Formula	Space group	Case	Functional	Atomic volume [Å³ per atom]	expt.
SnHgN₂	No. 122	-	r²SCAN	16.1	-
AlNb2Mo3	P2/m	-	HSEsol	15.7	-
ε-Ti₂N	-	under biaxial strain of -1% in the (110) plane	LDA	11.6	unstrained Ti2N (P42/mnm): volume 12.37 Å³/atom (diffraction)
CdZn3Se2Te2	Cm	-	Stillinger-Weber (force field)	26.8	-